{"compound": "ErS", "space_group": "Fm-3m", "system": "+2.4% uniaxial strain along [001], other dimensions held", "method": "WC", "remark": "not the ground state", "net spin moment [μ_B/atom]": 1.10}
{"compound": "Ni7Si4", "space_group": "P-6m2", "system": "-1.5% biaxial strain in the (0001) plane", "method": "SCAN", "density of states within about 0.4 eV of the Fermi energy [states/eV per atom]": 0.441}
{"compound": "HgCd2S2Se", "space_group": "P3m1, trigonal", "system": "at 1 gigapascals", "method": "PBE", "calculated band-gap energy [eV]": 0.18}
{"compound": "InTe", "space_group": "P-6m2", "method": "PET-MAD-S 1.6+D3(BJ) (machine-learned potential)", "formation energy [eV per atom]": -0.47, "experimental value": "InTe (I4/mcm): formation enthalpy -17.2 kcal/mol (298 K)"}
{"compound": "Zr2SnBaO6", "space_group": "Pmm2, orthorhombic", "system": "(010) biaxial strain, ε = -1.2%", "method": "PBE", "a-axis length [Å]": 4.148, "unit-cell parameter b [Å]": 8.473, "lattice constant c [Å]": 4.226, "calculated density [g/cc]": 5.974, "nearest-neighbor distance averaged over all atoms [Å]": 2.167, "minimum distance from Sn to its nearest neighbors [Å]": 2.382}
{"compound": "Fe3Pt", "space_group": "P-4m2", "method": "PBEsol", "calculated band-gap energy [eV]": 0.00}
{"compound": "ZnSnS2", "space_group": "P-6m2", "method": "rev-vdW-DF2", "calculated direct band gap [eV]": 0.629}
{"compound": "rocksalt cesium chloride", "space_group": "Fm-3m, cubic", "method": "MACE-MPA-0 (machine-learned potential)", "mean atomic volume [Å3/atom]": 43.7, "experimental value": "volume 43.24 Å³/atom (diffraction)"}
{"compound": "Hf3N2O3", "space_group": "Cmcm, orthorhombic", "method": "rSCAN", "remark": "doubtful: the result may have an error that comes from the set-up or the analysis", "me* [m_0]": 1.29}
{"compound": "SnSi2CGe2", "space_group": "P3m1, trigonal", "method": "r2SCAN+SOC", "calculated band-gap energy [eV]": 0.00}
{"compound": "sodium phosphide", "space_group": "Fm-3m, cubic", "method": "PBEsol", "minimum optical phonon frequency ω_min at the Γ point (imaginary modes negative) [cm⁻¹]": 112.2}
{"compound": "BiIn2SbSe3Te3", "system": "isolated sheet", "method": "r2SCAN", "remark": "doubtful", "electron affinity (EA) [eV]": 5.14}
{"compound": "Sn2GeSe6", "space_group": "P-31m, trigonal", "system": "(0001) biaxial strain, ε = -1.2%", "method": "r2SCAN+D3(BJ)", "minimum optical phonon frequency ω_min at the Γ point (imaginary modes negative) [cm⁻¹]": 57.88}
{"compound": "CoRh3", "space_group": "Cmmm", "method": "PBEsol", "net spin moment [μ_B/atom]": 0.58}
{"compound": "indium niobate", "space_group": "P2/c, monoclinic", "method": "PBE+D2", "calculated direct band gap [eV]": 3.451}
{"compound": "NbTaP2", "space_group": "Imm2, orthorhombic", "system": "uniaxial strain ε = +1% along [010]", "method": "PBEsol", "distance from P to its farthest first-shell neighbor [Å]": 2.528, "mean ε_trans [%]": -0.320}